At the r²SCAN level, MgSrBaB2S6 (Cm, no. 8) (-2% biaxial strain in the (100) plane) shows a lattice parameter a of 11.33 angstrom, a b-axis length of 6.276 angstrom, a lattice parameter c of 7.426 angstrom, a volumetric mass density of 3.273 g/cm3, a mean nearest-neighbor separation of 2.110 angstrom and a minimum distance from B to its nearest neighbors of 1.799 angstrom.
According to PBEsol, YSbO4 (I41/a, no. 88) (remark: doubtful) has a hole conductivity effective mass (directional harmonic mean) of 3.608 m₀.
At the LAK level, CeSnO4 (P4/mmm) (1 + 1 superlattice) shows an electron band mass of 0.33 m₀.
According to PET-MAD-S 1.6 (machine-learned potential), barium magnesium sulfide (BaMg2S3) (P-3m1, no. 164) has an elastic constant C44 of 42.25 GPa, a Poisson's ratio (Voigt–Reuss–Hill average) of 0.257, an isotropic aggregate VP of 5.603 km/s, a polycrystalline transverse sound velocity of 3.203 km/s and a Debye temperature (elastic) of 377.6 K.
At the r²SCAN level, GaAl2P3 (P63mc) (remark: without LO-TO splitting) shows a highest optical phonon frequency at Γ of 484 1/cm.
According to r²SCAN, lutetium ruthenium gallium boride (LuRu2Ga2B) (P4/mmm, no. 123) has a cell volume per atom of 15.3 Å³/atom.
According to r2SCAN0, In5P2As3 (Cm) (at 6 GPa) has a calculated Eg^dir of 2.149 eV. As measured, In5P2As3 (alloy, F-43m) has a band gap of 0.79 eV (film, 77 K, photoluminescence).
At the PET-MAD-S 1.6 (machine-learned potential) level, magnesium lithium gallium sulfide (Mg2LiGaS4) (I-42m, no. 121) shows a compression modulus of 51 GPa.
According to r²SCAN, Al5As2Sb3 (I-4m2, no. 119) has a cell volume per atom of 26.8 Å³/atom.
According to r²SCAN, rubidium potassium sodium sulfide (RbK3Na4S4) (I4mm, no. 107) (+3.6% shear strain between [100] and [001]) has a mean nearest-neighbor separation of 2.930 angstrom, a minimum distance from S to its nearest neighbors of 2.770 angstrom and a longest center-to-vertex distance in the S coordination polyhedron of 3.470 angstrom.
According to r²SCAN, FeMnO3 (R-3) has a total magnetic moment per atom of 0.20 Bohr magnetons per atom.
According to PET-MAD-S 1.6 (machine-learned potential), In2Al4As3PSb2 (C2) has an E_f of -0.42 eV atom⁻¹.
At the r²SCAN level, ScGa2AlN4 (I-4) shows a calculated band gap of 3.44 eV.
At the PBEsol level, the Co-Ni-Cd compound CoNiCd2 (P4/mmm, no. 123) shows a lowest zone-center optical phonon frequency (negative if imaginary) of 108.6 1/cm.
According to r2SCAN+rVV10, strontium indium nitride (SrInN) (P4/nmm, no. 129) has an average DOS within approximately ±0.2 eV of the Fermi level of 0.163 states/eV per atom.
At the LDA level, Ga2BaS2Se2 (Cccm, no. 66) shows a hole conductivity effective mass (directional harmonic mean) of 0.614 m₀.
At the r2SCAN+SOC level, Cd6S4TeSe (Cm, no. 8) shows an electron band mass of 0.13 m₀.
According to r2SCANh, Hg2Mg4SeTe5 (P3m1) (-1.6% uniaxial strain along [11-20]) has a calculated Eg^dir of 0.718 eV.
At the PBEsol level, Ti2K2F4Br3Cl (I4mm, no. 107) shows a cell volume per atom of 22.0 Å³/atom.
At the HISS level, MgO2 (Immm) shows a cell volume per atom of 9.4 Å³/atom.
At the r²SCAN level, the Sc-Zr-Rh-Cu compound ScZrRhCu (F-43m, no. 216) (remark: without LO-TO splitting) shows a highest optical phonon frequency at Γ of 231 1/cm.
According to r²SCAN, the Mg-Cu-Ga compound Mg4CuGa (I422, no. 97) has an e-ph resistivity at 300 K (I ∥ ab) of 9.380 micro-ohm cm, a phonon contribution to the c-axis resistivity at 300 K of 9.471 micro-ohm cm, an electron-phonon interaction constant lambda of 0.353 and an electron mean free path at 300 K of 13.14 nm.
According to revTPSS, cadmium zinc sulfide (Cd4ZnS5) (I-4m2, no. 119) has a calculated Eg^dir of 1.311 eV.
At the PET-OMAD-S (machine-learned potential) level, mercury phosphide (HgP2) (I4122, no. 98) shows a lowest zone-center optical phonon frequency (negative if imaginary) of 37.29 1/cm.